Calculated properties

## SrCu₂Sb₂ (P4/nmm, no. 129), under biaxial strain of +1% in the (001) plane
LDA results
calculated bandgap energy: 0.00 eV
experiment: unstrained SrCu2Sb2 (P4/nmm): band gap 0 eV (a metal, no gap)

## Ba₂TiSnO₆ (Amm2, no. 38)
PBE0 results
calculated bandgap energy: 4.49 eV

## Cs₂ScTlCl₆ (Fm3̄m, no. 225), under biaxial strain of +1.6% in the (001) plane
PBE results
calculated bandgap energy: 3.40 eV

## Al2PSb (P4/mmm)
revPBE results
calculated bandgap energy: 0.00 eV

## Mn₃FeSi₄ (R3, no. 146), under +4.5% shear between [0001] and [112̄0]
r²SCAN results
calculated bandgap energy: 0.00 eV

## W₂MoO₉ (Cmmm, no. 65), +2% [100] uniaxial strain
PBE0@PBE results
calculated bandgap energy: 2.46 eV

## Si₃GeSn₂ (Imm2, no. 44), under biaxial strain of -1% in the (001) plane
LAK results
remark: doubtful: the gap is so narrow that the bands may be crossed or inverted
calculated bandgap energy: 0.13 eV

## Mo₂RhNiAl₄ (R3̄m, no. 166)
PBE results
calculated bandgap energy: 0.00 eV

## scheelite-type NaO4I (I41/a)
LDA results
calculated bandgap energy: 1.11 eV

## hexagonal La₂O₃
r²SCAN results
calculated bandgap energy: 4.29 eV
experiment: band gap 5.4 eV

## Mn₂SeSO₈ (Amm2, no. 38), FM ordering
PBE0 results
calculated bandgap energy: 4.28 eV

## Mg2TlAlI8 (Cmmm)
PBEsol results
calculated bandgap energy: 0.39 eV

## Al2CS (P3m1)
HSE06 results
calculated bandgap energy: 2.57 eV

## zinc-blende ZnSe (F-43m)
PBEsol results
calculated bandgap energy: 1.24 eV
experiment: band gap 2.8 eV (cubic)

## orthorhombic FeS₂, +3% (001) biaxial strain, out-of-plane dimension fixed
GW (G0W0@PBEsol) results
remark: doubtful: the step to a band edge, which was taken from another method's bands, may not hold here
calculated bandgap energy: 0.53 eV

## AlSb (F-43m)
r2SCAN+D3(BJ) results
calculated bandgap energy: 1.47 eV
experiment: band gap 1.62 eV (300 K)